crystal, symmetry, functional, volume [Å³/atom], measured
Ru3Pt2NiAl2, No. 123, PET-MAD-S 1.6 (machine-learned potential), 13.4, -
VPt3, No. 194, PBEsol, 14.4, VPt3 (Pm-3m): volume = 14.49 Å³/atom (diffraction)